Calculated properties

Task: estimate the HSE06@PBE result for the (110) surface of double perovskite BYNO (film thickness 5.9 Å).
Answer: calculated band-gap energy 3.68 eV
In experiments on bulk Ba2YNbO6 (Fm-3m), the band gap is 3.8 eV (powder, diffuse reflectance).

Q: What does hybrid DFT (HSE06) give for the (110) surface of M-type gadolinium tantalate (film thickness 4.8 Å)?
A: The calculated band-gap energy is 4.88 eV.